Calculated properties

[HSE06@PBE] cubic SnRb2Br6: calculated band gap = 2.2 eV
[PBE0@PBE] BiCdBaF (space group #129), ε_[001] = -1%, uniaxial: calculated band gap = 1.4 eV
[DFT (PBEsol)] Sc2Ga5InN8 (space group #111), ε_[001] = -1%, uniaxial: calculated band gap = 2.0 eV
[r2SCAN+rVV10] SnSSe (space group #8), ε_[010] = +2%, uniaxial: calculated band gap = 0.8 eV [lab value: SnSSe (alloy, P-3m1): band gap 1.59 eV (nanostructure, diffuse reflectance)]
[PBEsol0] hexagonal La2O3 (space group #164): calculated band gap = 6.0 eV [lab value: band gap 6.0 eV (approximate)]
[PBEsol+D3(BJ)+SOC] ordered GaSb0.75As0.25 (space group #8), +2% (001) biaxial strain: calculated band gap = 0.0 eV [lab value: unstrained GaSb0.75As0.25 (alloy, F-43m): band gap 0.68 eV (polycrystal, 300 K, optical)]
[GW (G₀W₀@LDA)] cubic perovskite TaAgO3: calculated band gap = 2.9 eV
[DFT (PBE)] W5Mo3 (space group P2), at 16 GPa: calculated band gap = 0.0 eV